Computed values

According to DFT-r2SCAN, Fe3Ni4Sb4 (space group P-43m) has a net magnetic moment of 1.08 μB per atom.
According to DFT-r2SCAN, EuTiO3 (space group Pm-3m) (remark: the magnetic order is undecided) has a largest atomic moment of 6.68 μB, a magnetisation of 0.00 T and a lead of parallel spins over the best other order of -4 meV per magnetic atom. Measurements on EuTiO3 (perovskite, slightly tetragonal at low temperature, I4/mcm) find a saturation moment per atom of 1.346 μB (powder, SQUID magnetometry).
At the G0W0@r2SCAN (with r2SCAN's spin-orbit coupling added) level, Bi2Ga4O9 (space group Pbam) shows a calculated least direct gap by G0W0 with spin-orbit coupling of 4.62 eV and a calculated excess of the least direct gap over the band gap by G0W0 with spin-orbit coupling of 0.00 eV.
According to DFT-r2SCAN, SnO2 (space group Pnma) has a volume of 13.2 Å³ per atom. When SnO2 (P42/mnm) is measured, the volume is 11.91 Å³/atom (diffraction).
According to DFT-HSE06, LiBiO3 (space group R-3) has a calculated least direct gap of 3.09 eV, a calculated band gap with spin-orbit coupling of 2.92 eV, a density of 7.01 g/cm³ and an energy above competing phases of 62 meV/atom. Experiment gives LiBiO3 (Pccn) an optical gap of 1.8 eV (diffuse reflectance).
According to r2SCAN+rVV10, Mg18GeSe13S6 (space group R-3) has a calculated least direct gap of 2.95 eV.
At the DFT-r2SCAN level, Ti5Si3Te (space group C2/c) shows a bulk modulus of 127 GPa.
At the r2SCAN+rVV10 level, Ag13Cu4Te3I15 (space group Pmm2) shows a shear modulus of 6 GPa and a Young's modulus of 16 GPa.
At the DFT-r2SCAN level, Mn2FeVN4 (space group P4/mmm) shows a shear modulus of 122 GPa and a Young's modulus of 309 GPa.
At the r2SCAN+rVV10 level, Li2MgSnS4 (space group Pc) shows a shear modulus of 17 GPa and a Young's modulus of 44 GPa.
According to DFT-HSE06, Ba2Mg(BO3)2 (space group R-3m) has a calculated band gap of 6.72 eV.
According to r2SCAN+rVV10, In2Ga3AlAs6 (space group Pmn21) has a shear modulus of 39 GPa and a Young's modulus of 98 GPa.